According to PBEsol, MgCoGeO4 in Imma, #74 (-0.5% biaxial strain in the (010) plane) has a volume of 10.2 Å³ per atom.
According to PBE, Pd4GeSi3 in Pm (+2% uniaxial strain along [100], other dimensions held) has a density of states within about 0.2 eV of the Fermi level of 0.268 states/eV per atom, an energy relative to the unstrained cell of 3.529 meV/atom and a uniaxial stress, positive in tension of 3.708 GPa.
According to PBE, KLaHf2O6 in Amm2, #38 has a hole mass (harmonic mean over directions) of 1.394 m_e.
At the EAM (force field) level, hcp Re in P63/mmc shows a volume of 14.7 Å³ per atom. Measurements on it find a volume of 14.71 Å³/atom (diffraction).